Computed values

[DFT-HSE06] B19 AuTi martensite, +1.5% biaxial strain parallel to (001), zero out-of-plane strain: calculated E_gap = 0.0 eV
[DFT-r2SCAN] Br₆Cs₂Te (space group I4/mmm, No. 139): calculated E_gap = 2.2 eV; vs measured: Br6Cs2Te (Fm-3m): optical gap = 2.68 eV (powder, UV-visible absorption)
[DFT-HSE06] OSn (space group Pmn2₁, No. 31), +2% biaxial strain parallel to (001), zero out-of-plane strain: calculated E_gap = 2.2 eV; vs measured: unstrained OSn (P4/nmm): band gap = 0.7 eV (indirect, approximate)
[HISS] CN₃Ti₂V₂ (space group Cmmm, No. 65): calculated E_gap = 0.0 eV
[DFT-HSE06] HgO₆V₂ (space group C2/m, No. 12): calculated E_gap = 4.2 eV
[DFT-HSE06] Ir₂LaZr₂ (space group I4/mmm, No. 139), pressurized to 3 GPa: calculated E_gap = 0.0 eV
[DFT-HSE06] Al₃C₄Si₂Zr₃ (space group P3̄m1, No. 164): calculated E_gap = 0.0 eV
[rev-vdW-DF2] ordered Hf₀.₅Zr₀.₅S₂ (space group P3̄m1, No. 164), 2/2 superlattice: calculated E_gap = 0.8 eV